Na2MgInF7 (Pnma): theory against experiment

Volume
- calculated, r²SCAN: 12.63 Å³/atom
- experiment: 13.16 Å³/atom (diffraction)